First-principles data

cubic potassium tetracyanocadmate (K₂Cd(CN)₄) (Fd3̄m)
functional: r²SCAN0
atomic volume: 24 Å3/atom
experiment: volume 24.06 Å³/atom (diffraction)

tetragonal neodymium tetraboride (NdB₄) (P4/mbm)
functional: r²SCAN+D3
atomic volume: 11 Å3/atom
experiment: volume 10.56 Å³/atom (diffraction)

tetragonal calcium acetylide (CaC₂) (I4/mmm)
functional: PET-OMATPES (a learned potential that was trained on r²SCAN), at its own relaxed structure and not DFT's
atomic volume: 16 Å3/atom
experiment: CaC2 (P-1): volume 16.32 Å³/atom (diffraction)

α-niobium dioxide (I4₁/a)
functional: r²SCAN+D4
atomic volume: 12 Å3/atom
experiment: volume 11.72 Å³/atom (diffraction)

tetragonal copper(I) azide (CuN₃) (I4₁/a)
functional: DFT (r2SCAN)
atomic volume: 13 Å3/atom

trigonal selenium (P3₂21)
functional: DFT (LDA)
atomic volume: 23 Å3/atom
experiment: volume 27.26 Å³/atom (diffraction)

paratellurite (tellurium dioxide)
functional: B3LYP
atomic volume: 16 Å3/atom
experiment: volume 14.66 Å³/atom (diffraction)

cubic TiFe (Pm3̄m)
functional: vdW-DF3-opt2
atomic volume: 13 Å3/atom
experiment: volume 13.18 Å³/atom (diffraction)